Simulation summary

crystal	space group	case	expt.	functional	result
L10 PtFe	-	+0.5% biaxial strain in the (001) plane	unstrained PtFe (P4/mmm): net moment 1.7 μB/atom	GGA-PBE	magnetization M 1.66 Bohr magnetons per atom
YNbO4	P21/c	-1.5% biaxial strain in the (100) plane, other dimensions held	unstrained YNbO4 (C2/c): optical gap 4.3 eV (luminescence excitation spectrum)	HSE06@PBE	calculated minimum vertical band gap 4.230 eV
monoclinic PtHfP₂Cl₂	P2/m	-	-	r²SCAN	density of states N(E) averaged over approximately E_F ± 0.2 eV 0.236 states/eV per atom
orthorhombic ordered Sn₀.₂₅Si₀.₇₅C	Amm2	-0.8% uniaxial strain along [100]	-	DFT-LDA	directionally averaged hole effective mass (harmonic mean) 0.467 mₑ